DFT results

At the an independent-particle absorption spectrum (r2SCAN, shifted to HSE06's gap) level, calcite lutetium borate in R-3c, no. 167 (gap: HSE06, wavelength: 470, thickness: 500) shows a calculated offset of the absorption edge above Eg of 0.43 eV, a real part of the complex refractive index at 470 nm of 1.80 and a birefringence value (Δn) at λ = 470 nm of 0.057.

As measured, Si3N4 (amorphous) has a refractive index of 2.05 (infrared). At the an independent-particle absorption spectrum (r2SCAN, shifted to HSE06's gap) level, gamma-silicon nitride shows a calculated offset of the absorption edge above Eg of 1.14 eV, a birefringence value (Δn) at λ = 589 nm of 0.000 and a real part of the complex refractive index at 589 nm of 2.18.

At the an independent-particle absorption spectrum (r2SCAN, shifted to HSE06's gap) level, chalcopyrite InGaP2 (gap: HSE06, wavelength: 589, thickness: 500) shows a calculated offset of the absorption edge above Eg of 0.06 eV, a real part of the complex refractive index at 589 nm of 3.32 and a birefringence value (Δn) at λ = 589 nm of 0.020.

At the an independent-particle absorption spectrum (r2SCAN, shifted to HSE06's gap) level, Bi3AsTe6 in R3m, no. 160 shows a calculated offset of the absorption edge above Eg of 0.18 eV, a birefringence value (Δn) at λ = 589 nm of 0.124 and a real part of the complex refractive index at 589 nm of 6.82.

Experiment gives Ga2O3 (C2/m) a refractive index of 1.9 (β, approximate, near infrared). At the an independent-particle absorption spectrum (r2SCAN, shifted to HSE06's gap) level, beta-gallia shows a calculated offset of the absorption edge above Eg of 0.10 eV, a birefringence value (Δn) at λ = 589 nm of 0.022 and a real part of the complex refractive index at 589 nm of 1.89.

According to an independent-particle absorption spectrum (r2SCAN, shifted to HSE06's gap), Hg2CdTe3 in Imm2 has a calculated offset of the absorption edge above Eg of 0.04 eV, a birefringence value (Δn) at λ = 589 nm of 0.110 and a real part of the complex refractive index at 589 nm of 3.54.

At the an independent-particle absorption spectrum (r2SCAN, shifted to HSE06's gap) level, La2Zr2O5Se2 in I4/mmm shows a calculated offset of the absorption edge above Eg of 0.48 eV, a birefringence value (Δn) at λ = 589 nm of 0.032 and a real part of the complex refractive index at 589 nm of 2.39.

As measured, Bi2Te4O11 (chekhovichite, P21) has a refractive index of 2.5 (at 589 nm, middle principal value). At the an independent-particle absorption spectrum (r2SCAN, shifted to HSE06's gap) level, Bi2Te4O11 in C2/c, no. 15 (gap: HSE06, wavelength: 589, thickness: 500) shows a calculated offset of the absorption edge above Eg of 0.16 eV, a real part of the complex refractive index at 589 nm of 2.23 and a birefringence value (Δn) at λ = 589 nm of 0.237.

In experiments on SnO2 (P42/mnm), the size of the birefringence is 0.096 (cassiterite, at 589 nm, mean value, natural mineral) and the refractive index is 2 (mean index). At the an independent-particle absorption spectrum (r2SCAN, shifted to HSE06's gap) level, rutile stannic oxide shows a calculated offset of the absorption edge above Eg of 0.79 eV, a birefringence value (Δn) at λ = 589 nm of 0.073 and a real part of the complex refractive index at 589 nm of 1.97.

According to an independent-particle absorption spectrum (r2SCAN+U, shifted to HSE06's gap), Mn5O8 in C2/m, no. 12 (gap: HSE06, wavelength: 193, thickness: 500) has a calculated offset of the absorption edge above Eg of 0.03 eV, a real part of the complex refractive index at 193 nm of 1.63 and a birefringence value (Δn) at λ = 193 nm of 0.061.

At the an independent-particle absorption spectrum (r2SCAN+rVV10, shifted to HSE06's gap) level, cubic indium(III) phosphide in F-43m, no. 216 shows a calculated offset of the absorption edge above Eg of 0.04 eV.

At the an independent-particle absorption spectrum (r2SCAN+rVV10, shifted to HSE06's gap) level, MgGeAs2 in I-42d shows a calculated offset of the absorption edge above Eg of 0.21 eV, a birefringence value (Δn) at λ = 589 nm of 0.162 and a real part of the complex refractive index at 589 nm of 3.87.

When LaAlO3 (R-3c) is measured, the refractive index is 2 (at 1240 nm, spectroscopic ellipsometry). At the an independent-particle absorption spectrum (r2SCAN, shifted to HSE06's gap) level, rhombohedral LaAlO3 in R-3c (gap: HSE06, wavelength: 589, thickness: 500) shows a calculated offset of the absorption edge above Eg of 0.44 eV, a real part of the complex refractive index at 589 nm of 2.05 and a birefringence value (Δn) at λ = 589 nm of 0.017.

According to an independent-particle absorption spectrum (r2SCAN, shifted to HSE06's gap), Cs2IrOCl5 in Cmcm, no. 63 (gap: HSE06, wavelength: 589, thickness: 500) has a calculated offset of the absorption edge above Eg of 0.10 eV, a real part of the complex refractive index at 589 nm of 1.91 and a birefringence value (Δn) at λ = 589 nm of 0.093.

According to an independent-particle absorption spectrum (r2SCAN, shifted to HSE06's gap), ScTa(PO4)2(SO4) in Cc, no. 9 has a calculated offset of the absorption edge above Eg of 0.28 eV, a birefringence value (Δn) at λ = 589 nm of 0.013 and a real part of the complex refractive index at 589 nm of 1.70.

At the an independent-particle absorption spectrum (r2SCAN, shifted to HSE06's gap) level, strontium yttrium oxide in Pnma, no. 62 shows a calculated offset of the absorption edge above Eg of 0.65 eV, a birefringence value (Δn) at λ = 589 nm of 0.037 and a real part of the complex refractive index at 589 nm of 1.93.

According to an independent-particle absorption spectrum (r2SCAN, shifted to HSE06's gap), Al2V4O9 in P-3c1, no. 165 has a calculated offset of the absorption edge above Eg of 0.05 eV, a birefringence value (Δn) at λ = 589 nm of 2.094 and a real part of the complex refractive index at 589 nm of 3.48.

Measurements on Bi2O2(TeO3) (Aem2) find a refractive index of 2.36 (smirnite, at 589 nm, middle principal value). According to an independent-particle absorption spectrum (r2SCAN, shifted to HSE06's gap), Bi2O2(TeO3) in Aem2 (gap: HSE06, wavelength: 633, thickness: 500) has a calculated offset of the absorption edge above Eg of 0.19 eV, a real part of the complex refractive index at 633 nm of 2.26 and a birefringence value (Δn) at λ = 633 nm of 0.059.

According to r2SCAN+U, Gd4Mo4O11 in Pbam, no. 55 has a calculated offset of the absorption edge above Eg of 0.30 eV, a birefringence value (Δn) at λ = 589 nm of 0.217 and a real part of the complex refractive index at 589 nm of 2.68.

At the an independent-particle absorption spectrum (r2SCAN, shifted to G0W0's gap) level, Ca3MoO6 in P2_1/c, no. 14 shows a calculated offset of the absorption edge above Eg of 0.27 eV, a birefringence value (Δn) at λ = 589 nm of 0.039 and a real part of the complex refractive index at 589 nm of 2.14.

According to an independent-particle absorption spectrum (r2SCAN, shifted to HSE06's gap), melilite-type Ba2MgGe2O7 (gap: HSE06, wavelength: 193, thickness: 500) has a calculated offset of the absorption edge above Eg of 0.19 eV, a real part of the complex refractive index at 193 nm of 2.05 and a birefringence value (Δn) at λ = 193 nm of 0.099.

According to an independent-particle absorption spectrum (r2SCAN+rVV10, shifted to HSE06's gap), Cu2MgSiSeS3 in Cm, no. 8 has a calculated offset of the absorption edge above Eg of 0.12 eV, a birefringence value (Δn) at λ = 589 nm of 0.101 and a real part of the complex refractive index at 589 nm of 2.59.

According to an independent-particle absorption spectrum (r2SCAN, shifted to HSE06's gap), InGeTe3 in P-31m has a calculated offset of the absorption edge above Eg of 0.81 eV, a birefringence value (Δn) at λ = 589 nm of 1.179 and a real part of the complex refractive index at 589 nm of 4.48.

According to an independent-particle absorption spectrum (r2SCAN, shifted to HSE06's gap), ThTe2I2 in C2/m, no. 12 has a calculated offset of the absorption edge above Eg of 0.60 eV, a birefringence value (Δn) at λ = 589 nm of 1.274 and a real part of the complex refractive index at 589 nm of 2.96.